HSE06+D3 predicts that TiRb2Br4F2 (I4/mmm) has a volume of 27.9 Å³ per atom.
r2SCAN gives Cd15Be8TaO24 (P1) a volume of 12.2 Å³ per atom.
r2SCAN+rVV10 predicts that In4Sb2S9 (P21/m) has a volume of 23.7 Å³ per atom.
r2SCAN+rVV10 gives Hf3Sb (I-4) a volume of 22.0 Å³ per atom.
r2SCAN predicts that VBa4N4 (P-1) has a volume of 22.8 Å³ per atom.
r2SCAN predicts that SmScO3 (Pnma) has a volume of 12.7 Å³ per atom. Experimentally, SmScO3 (Pnma) has a volume of 12.70 Å³/atom (diffraction).
r2SCAN gives Pd8As2Te (C2/m) a volume of 16.1 Å³ per atom.
r2SCAN+rVV10 gives LaSiTe3 (R-3) a volume of 36.1 Å³ per atom.
r2SCAN+rVV10 predicts that CuBiSe (Pnma) has a volume of 25.8 Å³ per atom.
HSE06 predicts that Ca3TeO6 (P21/c) has a volume of 13.0 Å³ per atom.
PBEsol gives IrNiZr (Imma) a volume of 15.0 Å³ per atom.
r2SCAN gives La3AgSn3 (Cmcm) a volume of 30.1 Å³ per atom.
r2SCAN+rVV10 gives AlMg2CuSe4 (Pmn21) a volume of 23.7 Å³ per atom.
PBEsol gives Sc3P2S (Immm) a volume of 17.8 Å³ per atom.
r2SCAN gives Mo7Cr (R-3m) a volume of 15.3 Å³ per atom.
r2SCAN+U predicts that Sr16Cu7NiO28 (P1) has a volume of 13.9 Å³ per atom.
r2SCANh gives Ga7Cu8YO16 (C2/m) (without spin polarization) a volume of 11.3 Å³ per atom.
r2SCAN predicts that TlPd5P (P4/mmm) has a volume of 15.9 Å³ per atom.
PBEsol gives Sc5SiTe5 (C2/m) a volume of 25.3 Å³ per atom.
r2SCAN+U gives Sr2CoCrO6 (Cm) a volume of 11.5 Å³ per atom.
r2SCAN+rVV10 predicts that AlScMgO4 (R3m) has a volume of 10.7 Å³ per atom.
r2SCAN predicts that TlHf5N4 (R-3m) has a volume of 13.7 Å³ per atom.
r2SCAN gives Sc3NaS4 (R-3m) a volume of 18.8 Å³ per atom.
r2SCAN+rVV10 gives α-Li2O a volume of 7.9 Å³ per atom. Measurements on it find a volume of 8.18 Å³/atom (diffraction).
r2SCAN+rVV10 gives Ga3K (I-4m2) a volume of 23.4 Å³ per atom. When it is measured, the volume is 24.30 Å³/atom (diffraction).
r2SCAN gives YFe5B2 (P4/mmm) a volume of 12.6 Å³ per atom.
r2SCAN gives CoTaB2 (Pnma) a volume of 9.4 Å³ per atom.
HSE06 gives ZnCN2 (I-42d) a volume of 13.4 Å³ per atom. When ZnCN2 (I-42d) is measured, the volume is 13.16 Å³/atom (293 K, diffraction).
r2SCANh predicts that Cd8Ag16Si7CS32 (Cm) has a volume of 21.9 Å³ per atom.
HSE06 gives La15Ba8SbO32 (R-3m) a volume of 20.3 Å³ per atom.
r2SCAN+rVV10 gives B2 CoFe (Pm-3m) a volume of 11.3 Å³ per atom. Experimentally, CoFe (Pm-3m) has a volume of 11.66 Å³/atom (diffraction).
r2SCAN gives Ni3Sn-type LaAl3 (P63/mmc) a volume of 22.4 Å³ per atom.